Simulation summary

Compound  Symmetry  Theory  Heat of formation [eV atom⁻¹]  experimental value
Cu2O  I41/amd  r2SCAN  -0.39  Cu2O (cuprite, Pn-3m): formation enthalpy = -168.6 kJ/mol, or -0.5825 eV/atom (298 K)
trigonal S8Ta5  P312, #149  r²SCAN+rVV10  -1.24  -
rhombohedral Au3Sb2  R-3m, #166  r2SCAN  0.00  -
Tl2SrSiO4  Pmn21  r²SCAN+rVV10  -2.25  -
hexagonal As3GeLaRh6  P-6m2, #187  r2SCAN  -0.79  -
Ba2(ClO2)4·7H2O  C2/c  r²SCAN+rVV10  -1.05  -
monoclinic As4Ni2Pd2Ti2Zr  Pm, #6  r2SCAN  -0.78  -
monoclinic Mn2Na3Se6Ta  C2/m, #12  r2SCAN  -1.09  -
monoclinic Br3LiZn  P21/m, #11  r²SCAN+rVV10  -1.27  -
monoclinic LaNaO12P4  P21/c, #14  r2SCAN  -2.65  -
trigonal CaCs3Cu2F9  P-3m1, #164  r2SCAN  -2.76  -
triclinic C14H30N4O10  P-1, #2  r²SCAN+rVV10  -0.55  -
monoclinic BeP  C2/m, #12  r2SCAN  -0.29  -
Eu3SnI8  R-3m  r²SCAN+rVV10  -1.51  -
tetragonal AuSc2Sn  I4/mmm, #139  r2SCAN  -0.71  -
Cr2Mn5N2  C2/m  r2SCAN  -0.31  -
orthorhombic PdTe5V  Cmcm, #63  r²SCAN+rVV10  -0.29  -
vacancy-ordered double perovskite Cl6K2Ti  Fm-3m, #225  r²SCAN+rVV10  -2.15  formation enthalpy = -1761 kJ/mol (powder, 298.15 K, National Bureau of Standards evaluation of thermochemical measurements)
monoclinic BaBi2Rh2  P21/m, #11  r²SCAN+rVV10  -0.52  -
tetragonal Ag9Ga2Sn  P4/mmm, #123  r2SCAN  0.03  -
tetragonal BaK2O7Ta2  I4/mmm, #139  r2SCAN  -2.99  -
Tl4FeCl6  Cc  r²SCAN+U+rVV10  -1.13  -
YAgTe2  C2  r²SCAN+rVV10  -1.02  -
monoclinic O6Pb2TiZr  Cc, #9  r2SCAN  -2.61  -